First-principles data

full-Heusler Co2FeIn; LDA (VWN) (remark: doubtful); DOS near E_F (about ±0.2 eV): 0.401 states/eV per atom; degree of spin polarisation around E_F: 10.01 %
intermetallic Mn2CoPd (P4/mmm); r²SCAN; volumetric mass density: 8.518 g cm⁻³; mean nearest-neighbor separation: 2.552 Å; lattice parameter a: 2.956 Å; c lattice constant: 6.139 Å; average Pd-site bond length (8 nearest neighbors): 2.685 Å
tantalum titanium oxide (TaTi3O8) (C222); LDA (remark: doubtful: it includes the strain energy of another functional's geometry); E_f: -3.36 eV atom⁻¹
carbon dioxide (Fm-3m); PBEsol; average volume per atom: 7.2 Å³/atom [measured: CO2 (Pa-3): volume = 14.82 Å³/atom (150 K, diffraction)]
zirconium silicate (F-43m); r²SCAN; average volume per atom: 23.4 Å³/atom [measured: ZrSiO4 (I41/amd): volume = 10.90 Å³/atom (diffraction)]
Cu2GeTe4Zn (I-42m); r²SCAN; average volume per atom: 27.2 Å³/atom
CsCl-type IrLu; r²SCAN; lattice parameter a: 3.342 Å; volumetric mass density: 16.33 g cm⁻³; mean nearest-neighbor separation: 2.895 Å [measured: a = 3.33 Å (CsCl type)]
SiSn (P63mc); optB88-vdW (remark: doubtful: the gap is so narrow that the bands may be crossed or inverted); calculated E_g^dir: 0.096 eV
CS8Si2Sn (P3m1); PBEsol (remark: doubtful); DOS near E_F (about ±0.4 eV): 0.592 states/eV per atom
intermetallic IrPb (Pm-3m); MS2; DOS near E_F (about ±0.2 eV): 1.312 states/eV per atom; average band velocity magnitude at E_F: 3.637 10⁵ m/s
B1 sodium hydride, under uniaxial strain of +2.4% in the [001] direction, other dimensions fixed; PBEsol; calculated E_g^dir: 4.466 eV
intermetallic CoCu3Al (P213); PBE; maximum atom-resolved spin moment: 0.290 μB
Mo2S3Se (P3m1), -1.5% uniaxial strain along [1-100]; rev-vdW-DF2; strain energy: 2.616 meV/atom; uniaxial normal stress (compression negative): -3.020 GPa
AlAs2Ga2Sb (Imm2); LDA; bulk modulus: 67 GPa
COTiW (R3m); PET-MAD-S 1.6 (machine-learned potential); C11: 296.1 GPa; C12: 198.8 GPa; C13: 120.4 GPa; C33: 188.0 GPa; C44: -461.3 GPa
SnTiC2 (R-3m), -1.2% biaxial strain in the (0001) plane; revPBE; DOS near E_F (about ±0.2 eV): 0.230 states/eV per atom; average band velocity magnitude at E_F: 5.069 10⁵ m/s; strain energy: 4.924 meV/atom; ⟨σ_∥⟩ (tension positive): -5.432 GPa
GeO4Si (I-4); PBEsol; lattice parameter a: 4.992 Å; c lattice constant: 7.449 Å; volumetric mass density: 2.947 g cm⁻³
intermetallic Fe2Co3Ni3 (P4mm); r²SCAN; magnetic moment per atom: 1.62 μB per atom
Ni2SSe (P3m1); PBEsol; DOS near E_F (about ±0.2 eV): 0.835 states/eV per atom; average band velocity magnitude at E_F: 4.044 10⁵ m/s; C11: 141.4 GPa; C12: 119.9 GPa; C13: 80.02 GPa; C33: 151.7 GPa
BaMnO6SiW (F-43m); CHGNet 0.3.0 (machine-learned potential); average volume per atom: 13.5 Å³/atom
manganese silver gallium silicide (Mn2Ag4GaSi) (R-3m); PBE; DOS near E_F (about ±0.2 eV): 0.331 states/eV per atom; degree of spin polarisation around E_F: -14.11 %; maximum atom-resolved spin moment: 3.776 μB
Ge2NbO8Zr (P-4m2), external pressure of 1.5 GPa; PBE; calculated VBM–CBM gap: 0.00 eV
intermetallic PtAg (P63/mmc); PBEsol; C13: 124.3 GPa; C33: 294.4 GPa; C44: 34.68 GPa; Hill-averaged Poisson ratio: 0.354; longitudinal acoustic velocity (polycrystalline average): 4.192 km s⁻¹; aggregate shear-wave velocity V_S: 1.991 km s⁻¹
zinc-blende AlP (F-43m), +0.75% biaxial strain in the (001) plane; GW (G0W0@PBEsol); calculated E_g^dir: 3.847 eV [measured: unstrained AlP (zincblende, F-43m): smallest direct gap = 3.62 eV (300 K, excitonic gap, photoluminescence)]